According to PBE+D3(BJ), a sheet of tetradymite (Bi2Te2S) [R-3m] (2 layers) has a hole effective mass (harmonic mean over directions) of 0.315 mₑ.

Experimentally, undoped MgCl2 (R-3m) has a band gap of 9.2 eV. According to HSE, neutral interstitial Cl (Cl_i) in β-magnesium dichloride (72-atom supercell at +1% (0001) epitaxial strain) has a computed largest eigenvalue gap in the neighborhood of the Fermi level of 4.760 eV, a computed energy gap between occupied and unoccupied states of 1.295 eV, a net spin magnetic moment per cell of 1 μ_B and a highest spin moment of any atom of 0.555 μ_B.

At the GGA-PBEsol level, the Cd3SSeTe(0 1 0) surface [Cm] (4.3 Å thin film) shows an electron affinity (EA) of 3.66 eV.

As measured, MgH2 (P42/mnm) has a volume of 10.27 Å³/atom (diffraction). At the r²SCAN+D3(BJ)-ATM level, α-magnesium hydride shows a V/N of 9.9 A^3/atom.

According to GGA-PBEsol, the AgNaO(1 1 0) surface [I4/mmm] (13.2 Å thin film) has a γ_surf of 0.33 J/m2.

At the GW (G₀W₀@PBE) level, InYSi2O7 [C2] shows a computed electronic band gap of 5.85 eV.

According to PET-MAD-S 1.6 (machine-learned potential), a neutral Ga vacancy defect (v_Ga) in gallium(III) phosphide [R-3m] (P-rich limit, 28-atom supercell) has a formation energy of 2.03 eV.

At the PBE0 level, ordered SrZr0.5Ti0.5O3 [Fm-3m] (remark: doubtful: it includes the strain energy of another functional's geometry) shows a SrTiO3–SrZrO3 mixing energy (Pm-3m endmembers as reference) of 0.057 meV per atom.

According to PBE+D2, ordered Si1.5Ge1.5N4 [C2] has a conduction-band effective mass of 0.37 mₑ.

At the GGA-PBEsol level, the SnLi2N2(11-20) surface [P-3m1] (6.5 Å thin film) shows an ionization energy of 4.40 eV.

According to LDA, SnNi2Sc2 [P4/mbm] has a near-Fermi-level density of states (DOS, window half-width ≈ 0.2 eV) of 0.654 states/eV per atom.

According to r²SCAN+D3(BJ), I substituting for Se (site 2 of 2) in Hf2SSe2Te [P3m1] (25% I) has a near-Fermi-level density of states (DOS, window half-width ≈ 0.4 eV) of 0.244 states/eV per atom.

At the GGA-PBE level, ordered Sc0.8In0.2N [Immm] shows a unit cell dimension a of 3.230 Å, a length of lattice vector b of 4.559 Å and a c-axis length of 16.09 Å.

At the GGA-PBEsol level, CoLaSi [P4/nmm] shows a V/N of 19.1 A^3/atom.

According to rev-vdW-DF2, a neutral Mo-on-Se antisite (site 3 of 3) in Mo4S5Se3 [P3m1] (36-atom cell) has an average outward movement of the atoms coordinating the defect site of -0.104 Å and a maximum host-atom displacement Δr_max of 0.111 Å.

According to GGA-PBEsol, a (11-20) film of CdS (about 8 Å thick, with Te for the outermost S) has an ionization energy of 5.66 eV.

At the LDA level, the NiPtRu2(11-20) surface [P3m1] (8.1 Å thin film) (remark: doubtful: it includes the strain energy of another functional's geometry) shows a γ_surf of 3.40 J/m2.

At the GGA-PBEsol level, the thortveitite-type scandium disilicate(1 1 0) surface (15.2 Å thin film) shows a γ_surf of 0.97 J/m2.

As measured, TiO2 (P42/mnm) has an ionisation energy of 8.2 eV ((110) face). According to GGA-PBEsol, the rutile titania(1 0 0) surface (6.9 Å thin film) has an ionization energy of 7.81 eV.

According to PBE+D3(BJ), Te substituting for Br in Li4Br3Cl [Pm-3m] (1 in 12) (remark: doubtful: it includes the strain energy of another functional's geometry) has an energy of substitution of 3.65 eV.

According to SevenNet-l3i5 (machine-learned potential), CoMnBaAs2 [I-4m2] has a C44 of 27.63 GPa.

According to PBE+D3(BJ), a sheet of Hf2SnS3Se3 [Cm] (1 layer) has an average nearest-neighbor distance of 2.591 Å, a z_max − z_min of the atomic positions of 3.406 Å, a unit cell dimension a of 3.697 Å and a length of lattice vector b of 19.20 Å.

At the revPBE level, WC-type vanadium mononitride shows a Fermi velocity averaged over the Fermi surface of 2.503 10⁵ m/s.

According to LDA, Y4CaCdSe8 [F-43m] has a hole effective mass (harmonic mean over directions) of 0.477 mₑ.